Calculated properties

GGA-PBE gives Pb4MgSnTe6 [P-3m1, #164] a bulk modulus of 40 GPa.

PET-MAD-S 1.6 (machine-learned potential) predicts that ordered GeS0.75Se0.25 [R-3m, #166] has a bulk modulus of 57 GPa.

GGA-PBEsol predicts that Ga2AlPAs2 [P3m1, #156] has a bulk modulus of 75 GPa.

GGA-PBE gives rock-salt YBi a bulk modulus of 56 GPa.

GGA-PBEsol predicts that L12 ScPt3 [Pm-3m, #221] has a bulk modulus of 229 GPa.

CHGNet 0.3.0 (machine-learned potential) predicts that K2NiF6 [Fm-3m, #225] has a bulk modulus of 23 GPa.

PET-OMat-S (machine-learned potential) gives Sn2WCrS8 [Pmm2, #25] a bulk modulus of 29 GPa.

PET-OMat-S (machine-learned potential) gives RuCuNi [I4mm] a bulk modulus of 197 GPa.

rigid-ion Morse (force field) predicts that rock-salt MgO has a bulk modulus of 169 GPa. In experiments on it, the bulk modulus is 160 GPa (NaCl-type cubic, powder, 300 K, synchrotron XRD in diamond-anvil cell).

SevenNet-l3i5 (machine-learned potential) gives PbSiGe2 [P-4m2, #115] a bulk modulus of 64 GPa.

MACE-MPA-0 (machine-learned potential) gives Ru2PtNiAl4 [P4/mmm, #123] a bulk modulus of 198 GPa.

PET-OMAD-S (machine-learned potential) predicts that HfNb7N8 [Cmmm, #65] has a bulk modulus of 297 GPa.

PBEsol+D3 gives beta-InSe a bulk modulus of 32 GPa. Experimentally, InSe (3-layer polytype, R3m) has a bulk modulus of 35 GPa (ultrasonic measurement).

PET-OMat-S (machine-learned potential) gives Cd3S2Se [Imm2] a bulk modulus of 50 GPa.

MACE-MPA-0 (machine-learned potential) predicts that W2TaGeSi5 [Cm, #8] has a bulk modulus of 244 GPa.

GGA-PBE predicts that NaLiV2O4 [P-3m1, #164] has a bulk modulus of 161 GPa.

EAM (force field) gives Fe3CoNi2 [C2/m] a bulk modulus of 140 GPa.

SevenNet-l3i5 (machine-learned potential) gives CdInAlO4 [R3m, #160] a bulk modulus of 151 GPa.

GFN1-xTB (tight binding) gives NaCl-type AlAs a bulk modulus of 91 GPa. In experiments on AlAs (zincblende, F-43m), the bulk modulus is 77 GPa.

PET-OMAD-S (machine-learned potential) gives LiRhSc2 [Fm-3m, #225] a bulk modulus of 88 GPa.

MACE-MPA-0 (machine-learned potential) predicts that YSc2AlN4 [R-3m, #166] has a bulk modulus of 188 GPa.

MACE-MPA-0+D3(BJ) (machine-learned potential) predicts that TlGaSeTe [R3m] has a bulk modulus of 28 GPa.

MACE-MPA-0 (machine-learned potential) predicts that ordered InSb0.25As0.75 [P-43m, #215] has a bulk modulus of 47 GPa.

PET-OMat-S (machine-learned potential) predicts that WV7N8 [P-3m1] has a bulk modulus of 326 GPa.

PET-OMAD-S (machine-learned potential) predicts that ordered Hf0.8Zr0.2N [I4/m, #87] has a bulk modulus of 263 GPa.

PET-OMat-S (machine-learned potential) predicts that Laves phase CsBi2 [Fd-3m, #227] (on the lattice of RbBi2) has a bulk modulus of 34 GPa.

MACE-MPA-0 (machine-learned potential) predicts that Zn2GaIn3O8 [R-3m, #166] has a bulk modulus of 139 GPa.

MACE-MPA-0 (machine-learned potential) predicts that MoRh3 [Pm-3m, #221] has a bulk modulus of 294 GPa.

GFN1-xTB (tight binding) predicts that zinc-blende CuCl [F-43m, #216] (started as R3m) has a bulk modulus of 60 GPa. Experiment gives it a bulk modulus of 39.8 GPa (from measured elastic constants).

PET-MAD-S 1.6 (machine-learned potential) gives BaHF [F-43m] a bulk modulus of 42 GPa.

EAM (force field) gives CoFe2Ni [P4/mmm, #123] a bulk modulus of 141 GPa.

PET-OMat-S (machine-learned potential) gives Pt3NiGe2Si2 [Pm, #6] a bulk modulus of 141 GPa.